First-principles data

| Compound | Space group | Functional | Result | measured |
|---|---|---|---|---|
| FeSn | Cmmm | PET-OMat-S (machine-learned potential) | cell volume per atom 18.1 Å3/atom | FeSn (P6/mmm): volume 18.15 Å³/atom (diffraction) |
| HfGeSi2O8 | Cmm2 | HISS | calculated electronic band gap 5.76 eV | - |